TiSnPtS6 (R3) by PET-OMAD-S+D3(BJ) (machine-learned potential) (remark: doubtful: it relaxed to a cell whose proportions differ from the given one's by over 8%; without LO-TO splitting) → top zone-centre optical mode 332 cm^-1
TiNb2Ru4Al (R-3m), +2% isotropic strain within the (0001) plane by DFT (LDA) → mean density of states in a window of roughly ±0.2 eV centred on EF 0.529 states/eV per atom
CrRh4NiZn2 (P4/mmm) by PBEsol+DMFT → largest paramagnetic-state d-shell local moment at long times 1.975 Bohr magnetons, largest equal-time local magnetic moment of any d shell 2.699 Bohr magnetons
Ag4Cd2SnGeS8 (Pm), at 1.5 gigapascals by PET-MAD-S 1.6 (machine-learned potential) → volume per atom 23.1 A^3/atom
Co2AlSn2 (P-3m1), -1% isotropic strain within the (10-10) plane by DFT-r2SCAN → mean density of states in a window of roughly ±0.2 eV centred on EF 0.332 states/eV per atom, strain-induced change in total energy 2.614 meV/atom, average in-plane stress (σxx + σyy)/2 (tensile > 0) -2.658 GPa
Ca3SiO (Imma) by MS-B86bl → volume per atom 21.7 A^3/atom [experimental value: Ca3SiO (Pnma): volume = 20.98 Å³/atom (diffraction)]
Pt2Ga2Sn (P-3m1) by HSE12 → mean density of states in a window of roughly ±0.2 eV centred on EF 0.162 states/eV per atom
chromium(II) sulfide (P63/mmc) by PET-OMat-S (machine-learned potential) (remark: not the ground state) → compression modulus 68 GPa
cubic perovskite potassium cadmium fluoride by DFT-PBEsol (remark: doubtful) → directionally averaged hole effective mass (harmonic mean) 1.000 mₑ
Hf2Zr2O (P4/mmm) by SevenNet-0 (machine-learned potential) → compression modulus 148 GPa
ZnTl2CdF6 (P4/mmm), at 3 gigapascals by MS2 → calculated energy gap 3.68 eV
Sc3C (R-3c) by DFT-r2SCAN → volume per atom 19.3 A^3/atom
CuZr2Sb3 (P-4m2) by PET-OMAD-S (machine-learned potential) → C44 33.40 GPa, Poisson's ratio νH in the Hill approximation 0.304, polycrystalline longitudinal sound velocity 4.362 km/s, polycrystalline shear wave velocity 2.317 km/s, ΘD (elastic) 277.6 K
Pu4As3P (Pm-3m) by DFT-r2SCAN → volume per atom 25.0 A^3/atom
Sc6Zn5Al (Cmmm) by N12 → calculated energy gap 0.00 eV
HP3-silicon disulfide, at 3 gigapascals by MS1 → volume per atom 21.0 A^3/atom [experimental value: SiS2 (I-42d) at ambient pressure: volume = 21.34 Å³/atom (diffraction)]